When GaSb (P63mc) is measured, the band gap is 0.84 eV (nanostructure, monochromated valence EELS onset). Calculations on wurtzite gallium antimonide (101̄0) (7.5 Å thick layer) with LAK yield a theoretical lowest direct band-gap energy E_dir of 0.993 eV.
Calculations on a sheet of Mo2Te3S in Cm (1 layer) with LDA yield a theoretical lowest direct band-gap energy E_dir of 1.131 eV.